Simulation summary

r²SCAN+U run on NiSiB2O6 (space group #148), (10-14) face finished: VBM depth below vacuum = 7.5 eV
r2SCAN run on cubic gadolinium(III) oxide (remark: the magnetic order is undecided) finished: net magnetic moment μ = 0.0 Bohr magnetons per atom
HSE06 run on InGeS3 (space group P-31m) finished: hole Fermi surface complexity factor (HSE06) = 6.2, minimum effective mass of holes over all directions at the HSE06 level = 0.60 m_0, m_h* in the heaviest direction (HSE06) = 2.40 m_0, smallest HSE06 direct gap between the top two valence bands near the band edge = 0.41 eV, assured N_v*K* for holes (HSE06) = 6.2, assured HSE06 hole DOS effective mass = 4.01 m_0
PBEsol, with HSE06's band energies run on delafossite copper gallium oxide, carriers: electrons finished: percentage of n-type resistivity due to acoustic-phonon scattering, rounded to the nearest 5% = 5 %, electron density-of-states effective mass (HSE06) = 0.47 m_0
r2SCAN run on SnGaBaH (space group #160) finished: crystal density = 5.37 g/cm³, E_compound − E_competing phases = 72 meV atom⁻¹, E_coh = 3.17 eV atom⁻¹
r2SCAN run on AlBeAsTe (space group #160), temperature: 300, grain: 20 finished: c-axis lattice thermal conductivity at 300 K from the Boltzmann transport equation with r2SCAN = 46.70 W m-1 K-1
r²SCAN+rVV10 run on zinc silicon arsenide (space group #160) finished: bulk modulus = 72 GPa
Boltzmann equation in PET-MAD, on a structure that the potential relaxed and DFT didn't run on Tl2Cd3Te4 (space group C2/c), temperature: 300 finished: average phonon linewidth-to-frequency ratio at 300 K from the Boltzmann transport equation with a machine-learned interatomic potential = 15.68 %
spin-polarised G0W0 from r²SCAN (with r²SCAN+U's spin-orbit coupling added) run on FeAl(BO3)2 (space group R-3), start: r²SCAN finished: fundamental gap from one-shot GW on top of r2SCAN with SOC included = 4.06 eV, CBM spin splitting (G0W0+SOC, r²SCAN starting point) = 0.00 eV, spin-orbit-corrected offset of the lowest empty d level above E_C in single-shot GW starting from r2SCAN = 0.00 eV
r2SCAN run on chalcopyrite MgSiP2 (space group I-42d), temperature: 300 finished: largest eigenvalue of κ_lat (r2SCAN, phonon BTE, T = 300 K) = 26.60 W m-1 K-1, isotope-pure κ_ph at T = 300 K, averaged over directions (BTE, r2SCAN) = 27.02 W m-1 K-1, four-phonon contribution to the total scattering rate of heat-carrying phonons at 300 K (BTE, r2SCAN) = 6.5 %, MFP below which phonons contribute 50% of κ_lat at 300 K (r²SCAN, BTE) = 200.3 nm, κ_ph,a (300 K, r2SCAN BTE) = 26.60 W m-1 K-1, lattice thermal conductivity along the b axis at 300 K (BTE, r2SCAN) = 26.60 W m-1 K-1
PBEsol run on CrAcO3 (space group #221) finished: net magnetic moment μ = 0.0 Bohr magnetons per atom
r²SCAN+rVV10 run on AlSi2Se6 (space group #122) finished: crystal density = 4.09 g/cm³, E_compound − E_competing phases = 96 meV atom⁻¹, E_coh = 3.80 eV atom⁻¹, total DOS at the Fermi energy = 0.66 per eV per atom
r2SCAN run on Li5Al4 (space group P-3m1), (01-11) surface finished: specific surface energy = 0.9 J m⁻²
r²SCAN's bands fitted to HSE06's (with spin-orbit coupling) run on WTe2 (space group Pnma) finished: signed HSE06+SOC energy gap of the underlying bands (negative = overlap) = -0.02 eV
HSE06 run on Sn2Ag3Ge3P6 (space group #217) finished: calculated minimum direct band gap = 0.53 eV
r2SCAN run on In3S4 (space group #227) finished: r2SCAN resistivity of a square wire of width 8 nm at 300 K = 165.5 μΩ-cm
r2SCAN run on Sn2Zn2CdRb2Sb6 (space group #121) finished: formation energy per atom = -0.3 eV atom⁻¹
PBEsol run on InAg5Nb2Mg2 (space group #99), (001) face, alt. termination finished: specific surface energy = 1.1 J m⁻²
r2SCAN run on NbTi2CN2 (space group #186) finished: bulk modulus = 296 GPa
r2SCAN run on ScCuAl4 (space group P4/mmm) finished: formation energy per atom = -0.4 eV atom⁻¹
rev-vdW-DF2 run on ZrSiTe (space group P4/nmm) finished: net magnetic moment μ = 0.0 Bohr magnetons per atom
r²SCAN+rVV10 run on InCuTeS (space group #24) finished: net magnetic moment μ = 0.0 Bohr magnetons per atom
r²SCAN+rVV10 run on Hg3GeTe5 (space group #20) finished: shear modulus = 13 GPa, tensile modulus = 33 GPa
HSE06 run on ZrGeO4 (space group I41/a) finished: calculated E_g = 5.8 eV
r2SCAN run on M'-type yttrium tantalate finished: shear modulus = 76 GPa, tensile modulus = 197 GPa; vs experimental value: YTaO4 (P2/c): Young's modulus 182 GPa (film, nanoindentation)
r2SCAN run on Cd4Sr4Na12GeTe12 (space group #197) finished: bulk modulus = 24 GPa
r2SCAN run on Nb4SiSb2 (space group #140) finished: bulk modulus = 130 GPa
phonons alone in PBEsol, with the spins held in order, at 300 K run on CoNi8 (space group I4/mmm) finished: electron-phonon resistivity ρ_e-ph at T = 300 K = 1.87 μΩ-cm, phonon-limited electron mean free path at 300 K = 71.1 nm
r2SCAN run on Ti5C4H (space group #87) finished: shear modulus = 161 GPa, tensile modulus = 388 GPa
r2SCAN run on scandium aluminate (space group #14) finished: mean atomic volume = 12 Å³ per atom; vs experimental value: ScAlO3 (Pnma): volume 9.30 Å³/atom (293 K, diffraction)
r2SCAN run on Co2KP2 (space group #139) finished: calculated E_g = 0.0 eV
r2SCAN run on HgPdEr (space group #189) finished: formation energy per atom = -0.8 eV atom⁻¹